DFT results

KAg₂PS₄ (I4̄2m, #121) by HSE06 hybrid DFT => calculated band gap 2.2 eV; vs experimental value: band gap 2.92 eV (powder, optical absorption edge)
Hg2GeSiAs4 (I-4) by HSE06 hybrid DFT (remark: without spin-orbit coupling) => calculated band gap 0.1 eV
Ag₂CdSnS₄ (Pm, #6), start: HSE06 by GW (G0W0 from HSE06) => calculated band gap 0.8 eV
Pb2Ti3O8 (C2/m) by G0W0 with spin-orbit coupling => calculated band gap 3.2 eV
Na2Ti3O7-type lithium trititanate by TASK => calculated band gap 4.0 eV
CuGe12Si16P3 (P1) by HSE06 with spin-orbit coupling => calculated band gap 0.6 eV
Y₃Se₂ (Pnma, #62) by r2SCAN meta-GGA => calculated band gap 0.0 eV
chalcopyrite MgSnP₂ by DD-r2SCANH with spin-orbit coupling => calculated band gap 2.4 eV